hafnium zirconate (HfZrO4) (P21/m, monoclinic), (001) slab, 14.3 Å film; RPBE (remark: doubtful: the cells may differ in a second way, such as a distortion that only some of them made, so their differences needn't come from the stated change); E_vac − E_CBM 1.75 eV
LuRu3C (Cmmm, orthorhombic), C_i (q = 0), under +2.4% of biaxial strain in the (110) plane (on the ordered crystal's own axes), 30-atom cell, from the pure elements; DFT-r2SCAN (remark: doubtful: it includes the strain energy of another functional's geometry); defect formation energy 0.33 eV
trisilicon tetranitride (Si3N4), (0001)-oriented film, about 7 Å thick; DFT (LDA); VBM depth below vacuum 5.99 eV
cubic CsSnCl3 (Pm-3m); DFT-r2SCAN; calculated density 3.434 g/cm^3; ⟨d_NN⟩ 3.017 Å; a-axis length 5.573 Å; mean separation ⟨d⟩ between chlorine and its 2 closest neighbors 2.786 Å [observed: a = 5.504 Å (diffraction); CsSnCl3 (monoclinic, P21/c): density = 3.46 g/cm³ (single crystal, X-ray density)]
Ba3Cd2Sb4 (C2/m, monoclinic), (010) slab, 4.9 Å film; PET-OMat-S (machine-learned potential); E_surf 0.43 J/m^2
InGaAs2 (P1, triclinic), H_i (q = 0), 24-atom cell, from the pure elements; LAK (remark: doubtful: it includes the strain energy of another functional's geometry); defect formation energy 1.93 eV
molybdenum mononitride (MoN) (P63/mmc, hexagonal), (10-10) slab, 9.9 Å film; DFT-PBE; E_surf 1.90 J/m^2
GeSb2SeTe3 (R3m, rhombohedral); rev-vdW-DF2; E_f -0.16 eV/atom
4Hb-tantalum(IV) selenide (P63/mmc, hexagonal); PBE+D3(BJ); a-axis length 3.432 Å; lattice constant c 24.53 Å [observed: a = 3.46, c = 25.188 Å (4Hb)]
titanium monosilicide (TiSi), (100)-oriented film, about 7 Å thick, with V for the outermost Ti; DFT-PBEsol; work function φ 4.18 eV
MoSeTe (P-6m2, hexagonal), Sb_Te, 1 in 8; r2SCAN+rVV10 (remark: doubtful: it includes the strain energy of another functional's geometry); substitution energy E_sub 1.15 eV
alpha-strontium disilicide; DFT-r2SCAN; a-axis length 6.540 Å [observed: a = 6.535 Å (polycrystal, 295 K, powder XRD with NIST Si standard)]
In3Ga2As3Sb2 (R3m), (11-20) surface, 6.6 Å film; DFT-PBE; VBM depth below vacuum 4.83 eV
Ga2BAs3 (P3m1, trigonal), (11-20) slab, 5.8 Å film; PBE+D3(BJ); VBM depth below vacuum 5.00 eV
cobalt metal (Co) (Fm-3m, cubic), (111) slab, 18.0 Å film; DFT (LDA) (remark: doubtful: it includes the strain energy of another functional's geometry); E_surf 2.95 J/m^2 [observed: Co (Fm-3m): mean surface energy = 1.95 J/m² (solid-vapour, near melting point)]
RhSn (P213, cubic), (001) slab, 10.2 Å film; DFT (LDA); E_surf 1.28 J/m^2
CoNiRu (Imm2), (010) surface, 8.8 Å film; DFT-PBEsol; work function φ 5.18 eV
Na2TaNbO6 (P4/m, tetragonal); optB88-vdW; m_e* 0.43 m₀
tellurium (Te) (P3121, trigonal), As_Te, 1 in 27; DFT-PBE (remark: doubtful: the k-mesh, or the interpolation on it, may be too coarse); a-axis length 4.567 Å; lattice constant c 5.931 Å; relative variation of the volume per atom -1.836 %
KNaTa2O6 (R3, rhombohedral); DFT-PBE; calculated energy gap 4.51 eV
Ga3Al2As3Sb2 (R3m), (11-20) surface, 8.3 Å film; PBE+D3(BJ); calculated energy gap 0.87 eV
IrGe (Pnma, orthorhombic), (010) slab, 3.6 Å film; DFT-r2SCAN; work function φ 4.79 eV
rock salt caesium chloride (Fm-3m, cubic), (110) slab, 4.9 Å film; DFT-PBEsol; E_vac − E_CBM 1.16 eV
KTiSn2O6 (Amm2, orthorhombic); DFT-PBE; average volume per atom 20.3 Å^3/atom
MgCdS2 (P4/mmm, tetragonal), (110) slab, 13.3 Å film; DFT-PBE; E_vac − E_CBM 4.54 eV
Ge2NBr, sheet; DFT-PBE; ⟨d_NN⟩ 2.183 Å; thickness between the outermost atoms 7.990 Å; a-axis length 3.477 Å; length of lattice vector b 4.262 Å; average nearest-neighbor distance for germanium atoms 2.024 Å
Al3P2As (P3m1, trigonal), (11-20) slab, 9.8 Å film; DFT-PBE (remark: doubtful: it includes the strain energy of another functional's geometry); E_surf 0.81 J/m^2
lunar caustic (AgNO3) (R3c, rhombohedral), V_Ag (q = 0), 40-atom cell; DFT-PBE (remark: doubtful); total spin magnetic moment of the cell 0.333 Bohr magnetons; highest spin magnetic moment among all atomic sites 0.024 Bohr magnetons
MgCo2 (P63/mmc, hexagonal), (10-10) slab, 12.3 Å film; DFT-PBEsol; work function φ 3.84 eV
SnBiSbTe4 (R3m), sheet, 1 layer; DFT (LDA); cleavage energy 0.36 J/m^2
YScN2 (P4/mmm, tetragonal), (110) slab, 7.1 Å film; DFT-PBE; ⟨d_NN⟩ 2.273 Å; distance between the top and bottom atomic planes of the slab 4.780 Å; min. internuclear distance 2.183 Å
Pb2Si3Ge5 (Imm2, orthorhombic); LAK; E_f 0.19 eV/atom